{"compound": "orthorhombic MgZr2Ta", "space_group": "Cmmm", "method": "HSE12s", "remark": "doubtful: it relaxed to a cell whose proportions differ from the given one's by over 8%", "volume [Å³/atom]": 22}
{"compound": "Mo2Co2PtNi", "space_group": "P4/mmm", "system": "on the lattice of Fe2Co2PtNi", "method": "r²SCAN", "calculated band gap [eV]": 0.0}
{"compound": "tetragonal CdHgZn2S4", "space_group": "P-42m", "system": "+3.6% shear strain between [110] and [001]", "method": "HSE06", "lowest optical phonon at the zone centre (negative if imaginary) [cm⁻¹]": 44.55}
{"compound": "wurtzite CdTe", "space_group": "P6_3mc", "system": "at 8 GPa", "experimental value": "CdTe (F-43m) at ambient pressure: highest zone-centre phonon 141 cm⁻¹ (Raman scattering)", "method": "PET-OMAD-S (machine-learned potential)", "remark": "without LO-TO splitting", "top optical phonon [cm-1]": 188}
{"compound": "orthorhombic TaNb2AsSb2", "space_group": "Imm2", "method": "PBEsol", "remark": "without LO-TO splitting", "top optical phonon [cm-1]": 253}
{"compound": "monoclinic RbKZnSn", "space_group": "P2_1/m", "system": "+3.6% biaxial strain in the (001) plane", "method": "PBEsol", "volume [Å³/atom]": 37}
{"compound": "Ti8ZnPt3", "space_group": "C2/m", "method": "PBEsol", "calculated band gap [eV]": 0.0}
{"compound": "Cs4SiGeS6", "space_group": "Cm", "method": "PBEsol", "volume [Å³/atom]": 33}
{"compound": "AuMgBi", "space_group": "F-43m", "system": "at 3 GPa", "method": "TASK", "density of states within about 0.2 eV of the Fermi level [states/eV per atom]": 0.120}
{"compound": "orthorhombic Rb4Li2BiSb", "space_group": "Amm2", "system": "+3% uniaxial strain along [001], other dimensions held", "method": "HSE06", "mean distance to the nearest neighbour [Å]": 3.246, "shortest distance from Sb to its first shell of neighbours [Å]": 2.711, "longest distance from Sb to its first shell of neighbours [Å]": 2.711}
{"compound": "InAlP2", "space_group": "I-42d", "system": "-3% biaxial strain in the (001) plane", "method": "HISS+SOC", "remark": "without LO-TO splitting", "top optical phonon [cm-1]": 475}
{"compound": "orthorhombic NaMgVO4", "space_group": "Cmcm", "method": "PET-OMAD-S (machine-learned potential)", "remark": "without LO-TO splitting", "top optical phonon [cm-1]": 921}
{"compound": "tetragonal ordered InP0.2As0.8", "space_group": "I-4m2", "method": "GFN1-xTB (tight binding)", "volume [Å³/atom]": 28}
{"compound": "trigonal In3N2P", "space_group": "P3m1", "system": "+1% uniaxial strain along [11-20]", "method": "PBEsol", "volume [Å³/atom]": 18}
{"compound": "Sr3PtO4", "space_group": "I4/mmm", "method": "HSE06", "calculated smallest direct gap [eV]": 3.778}
{"compound": "rhombohedral MgS", "space_group": "R3m", "experimental value": "MgS (B1, Fm-3m): refractive index 2.271 (at 589 nm); MgS (rock salt, Fm-3m): electronic permittivity 5.1", "method": "PBEsol", "mean electronic relative permittivity": 4.141, "long-wavelength refractive index (mean over directions)": 2.035, "birefringence (extraordinary less ordinary index)": 0.018}
{"compound": "rhombohedral CsBrCl2", "space_group": "R-3m", "method": "PBEsol", "static permittivity": 8}
{"compound": "tetragonal WPt3Zn2", "space_group": "P4/mmm", "method": "HSEsol", "density of states within about 0.2 eV of the Fermi level [states/eV per atom]": 0.335, "shear modulus (Hill average) [GPa]": 103.4, "Young's modulus (Hill average) [GPa]": 269.8, "elastic constant C11 [GPa]": 451.0, "elastic constant C12 [GPa]": 69.74, "elastic constant C13 [GPa]": 180.1}
{"compound": "orthorhombic InCu2Bi", "space_group": "Pmmn", "method": "WC", "energy of formation [eV/atom]": 0.1}
{"compound": "cubic ScRuNiIn", "space_group": "F-43m", "method": "BLYP", "energy of formation [eV/atom]": -0.3}
{"compound": "GaPOS3", "space_group": "P1", "method": "r²SCAN", "mean electronic relative permittivity": 4.416, "long-wavelength refractive index (mean over directions)": 2.101}
{"compound": "tetragonal SrCa2LaRh", "space_group": "P4/mmm", "method": "PBEsol", "remark": "without LO-TO splitting", "top optical phonon [cm-1]": 195}
{"compound": "CuNO3", "space_group": "R-3c", "method": "PBEsol", "mean electron mass [m_e]": 1.39}
{"compound": "tetragonal AgInAl3", "space_group": "I4mm", "method": "PET-MAD-S 1.6 (machine-learned potential)", "highest zone-centre vibration of the computed cell [cm⁻¹]": 371.2}